Within PET-OMat-S (machine-learned potential), Sc$_4$RhCu$_2$Sn (R$\bar{3}$m) is found to have a lowest zone-center optical phonon frequency (negative if imaginary) of 70.21 cm⁻¹.

Within hybrid DFT (HSE06), Ba2Ir2Al7In (P2/m) (remark: doubtful) is found to have a density of states within about 0.4 eV of the Fermi energy of 0.258 states/eV per atom.

Ba2Pb4HfO8 (I4/mmm) (at 6 GPa) was studied in hybrid DFT (HSE06), where its lattice parameter a equals 7.213 Å, its length of lattice vector c equals 10.24 Å, its mass per unit volume equals 8.786 g/cm3, its mean nearest-neighbour distance equals 2.341 Å, its shortest O–neighbor distance in the first coordination shell equals 2.087 Å and its longest center-to-vertex distance in the O coordination polyhedron equals 2.561 Å.

Within PET-OMat-S (machine-learned potential), Hf$_3$Co$_2$Ga$_3$ (P$\bar{6}$2m) is found to have an E$_{form}$ of -0.5 eV/atom.

Within DFT (LDA), GaAl$_7$P$_2$As$_6$ (Pm) (+1% equibiaxial strain in (100)) is found to have a computed smallest direct gap of 1.227 eV.

Within r2SCAN+D3(BJ), SiSSe (P21/c) (+2% uniaxial strain along [001], other dimensions held) (remark: doubtful) is found to have a harmonic mean of the directional hole effective masses of 1.959 mₑ.

Within r2SCAN+rVV10, Ti3GeO (Pm-3m) (on the lattice of Ti3PbO) is found to have a computed bandgap energy of 0.0 eV.

Within hybrid DFT (HSE06), La$_2$PdNiSn$_2$ (P$\bar{6}$m2) (remark: without LO-TO splitting) is found to have a highest phonon wavenumber at q = 0 (without LO–TO splitting) of 181 cm⁻¹.

Within TPSS, VRh (Pmma) (cell parameters taken from NbRh) is found to have a density of states within about 0.2 eV of the Fermi energy of 1.176 states/eV per atom, an average band velocity magnitude at E$_F$ of 3.328 10⁵ m/s, a spin polarization near the Fermi level of -2.76 % and a maximum spin magnetic moment on a single atom of 1.164 Bohr magnetons.

InTaNi2 (P4/mmm) (on the lattice of AlTaNi2) was studied in PET-OMat-S (machine-learned potential), where its C$_{44}$ equals 143.6 GPa and its polycrystalline Poisson's ratio ν (Hill average) equals 0.385.

Cu3PSe4 (Pmn21) was studied in mBEEF, where its computed bandgap energy equals 0.5 eV. Experiment gives Cu3PSe4 (Pmn21) an optical gap of 1.4 eV (at room temperature, by diffuse reflectance, on a powder).

Within DFT (r2SCAN), Ac$_2$OH$_4$ (R$\bar{3}$m) is found to have a harmonic mean of the directional hole effective masses of 0.637 mₑ, an arithmetic mean of the Voigt and Reuss shear moduli of 33.21 GPa, a modulus of elasticity (Hill average) of 87.60 GPa, a C$_{11}$ of 153.4 GPa and a C$_{12}$ of 81.32 GPa.